DFT results

Q: What does vdW-DF3-opt2 give for PbHgZnTe<sub>3</sub> [I4mm] (at 1 gigapascals)?
A: The average DOS within approximately ±0.2 eV of the Fermi level is 0.507 states/eV per atom.

Task: estimate the DFT (r2SCAN) result for Ru<sub>2</sub>HfVN<sub>4</sub> [R3m].
Answer: average DOS within approximately ±0.2 eV of the Fermi level 0.317 states/eV per atom, degree of spin polarisation around E<sub>F</sub> 99.87 % and maximum atom-resolved spin moment 1.381 μB

Q: What does DFT (r2SCAN) give for ordered Mg<sub>2</sub>Zn<sub>0.5</sub>Hg<sub>0.5</sub>As<sub>2</sub> [P3m1] (-1.5% [0001] uniaxial strain)?
A: The atomic volume is 20.7 Å3/atom.

Task: estimate the HSE12s result for Ti2ZnBr4 [C2/m] (on the lattice of Ti2HgBr4).
Answer: computed minimum direct energy gap 0.571 eV

Q: What does DFT (r2SCAN) give for Hf<sub>5</sub>Cd<sub>4</sub>Al [P4/mmm] (+1.5% biaxial (001) strain at constant perpendicular cell length)?
A: The nearest-neighbor distance averaged over all atoms is 3.038 Å, the d<sub>min</sub>(Al–first shell) is 2.947 Å and the maximum distance from Al to its first-shell neighbors is 3.076 Å.

Q: What does hybrid DFT (HSE06) give for bismuth oxysulfide (Bi<sub>2</sub>O<sub>2</sub>S) [Pnnm] ((100) plane strained biaxially by +0.5%)?
A: The lattice constant a is 3.889 Å, the unit cell dimension b is 11.98 Å, the c is 3.855 Å, the mass density is 8.910 g/cm3, the nearest-neighbor distance averaged over all atoms is 2.360 Å and the d<sub>min</sub>(O–first shell) is 2.201 Å.
Experiment gives Bi2O2S (Pnnm) a = 3.874 Å (X-ray diffraction, on the paper's own axes).

Q: What does PBEsol+U give for Sc6MgZnO2 [Fm-3m]?
A: The average DOS within approximately ±0.2 eV of the Fermi level is 0.492 states/eV per atom.

Task: estimate the MACE-MPA-0 (machine-learned potential) result for NaYO2 [I41/amd].
Answer: formation energy per atom -2.92 eV/atom

Q: What does DFT (PBEsol) give for Mn<sub>3</sub>Al<sub>2</sub>Si [Cmmm]?
A: The mass density is 5.627 g/cm3, the nearest-neighbor distance averaged over all atoms is 2.507 Å, the lattice constant a is 3.808 Å, the unit cell dimension b is 11.33 Å, the c is 3.378 Å and the average distance from the Si site to its 12 nearest neighbors is 2.569 Å.

Task: estimate the hybrid DFT (HSE06) result for Sr<sub>4</sub>N<sub>2</sub>FCl [R-3m].
Answer: atomic volume 21.0 Å3/atom

Q: What does PET-MAD-S 1.6 (machine-learned potential) give for MgLuPd<sub>4</sub>In<sub>2</sub> [R-3m]?
A: The atomic volume is 17.6 Å3/atom.

Task: estimate the hybrid DFT (HSE06) result for ordered VS<sub>0.5</sub>Se<sub>1.5</sub> [Pmn2<sub>1</sub>] (lattice fixed to that of Sn<sub>2</sub>SSe<sub>3</sub>).
Answer: maximum atom-resolved spin moment 1.824 μB

Q: What does DFT (PBEsol) give for TiTaFePt [F-43m]?
A: The average DOS within approximately ±0.2 eV of the Fermi level is 1.180 states/eV per atom, the Fermi-surface average of v<sub>F</sub> is 3.143 10⁵ m/s, the degree of spin polarisation around E<sub>F</sub> is 0.43 % and the maximum atom-resolved spin moment is 1.607 μB.

Task: estimate the r2SCAN+D3(BJ) result for WTi<sub>2</sub>S<sub>2</sub>Te<sub>4</sub> [P3m1] (lattice fixed to that of WMo<sub>2</sub>S<sub>2</sub>Te<sub>4</sub>).
Answer: nearest-neighbor distance averaged over all atoms 2.638 Å and average distance from the Ti site to its 6 nearest neighbors 2.728 Å

Task: estimate the DFT (r2SCAN) result for BaSnS<sub>3</sub> [Cmcm].
Answer: formation energy per atom -1.27 eV/atom

Task: estimate the HISS+SOC result for CaTl<sub>2</sub>Se<sub>2</sub>O<sub>8</sub> [R-3m].
Answer: atomic volume 16.3 Å3/atom

Q: What does hybrid DFT (HSE06) give for Mo<sub>3</sub>Ir<sub>2</sub>Ni [P-6m2] (remark: without LO-TO splitting)?
A: The ω<sub>max</sub>(Γ) is 248 cm-1.

Task: estimate the r2SCAN+rVV10 result for V<sub>4</sub>Ni<sub>3</sub> [P6/mmm].
Answer: formation energy per atom -0.19 eV/atom

Q: What does r2SCAN+D3(BJ) give for germanium diselenide (GeSe<sub>2</sub>) [R-3m]?
A: The atomic volume is 23.3 Å3/atom.

Q: What does HSEsol give for Bi<sub>2</sub>RuTiO<sub>6</sub> [R-3m]?
A: The computed energy gap is 0.64 eV.

Q: What does DFT (r2SCAN) give for ordered Ge<sub>0.875</sub>Si<sub>0.125</sub> [P-4m2] ((001) plane strained biaxially by -1.6%)?
A: The lattice constant a is 3.930 Å, the c is 11.37 Å, the mass density is 5.073 g/cm3, the nearest-neighbor distance averaged over all atoms is 2.420 Å, the d<sub>min</sub>(Si–first shell) is 2.398 Å and the maximum distance from Si to its first-shell neighbors is 2.398 Å.

Task: estimate the rVV10 result for C<sub>2</sub>H<sub>8</sub>Cl<sub>2</sub>N<sub>4</sub>O<sub>2</sub>Zn [P-1].
Answer: electron band mass 0.65 m₀

Task: estimate the PBE0-1/3 result for In<sub>5</sub>AlP<sub>6</sub> [Pm] ((010) plane strained biaxially by +0.75%).
Answer: computed minimum direct energy gap 2.766 eV

Task: estimate the DFT (r2SCAN) result for CrNi<sub>7</sub> [P4/mmm] (remark: doubtful).
Answer: formation energy per atom 0.05 eV/atom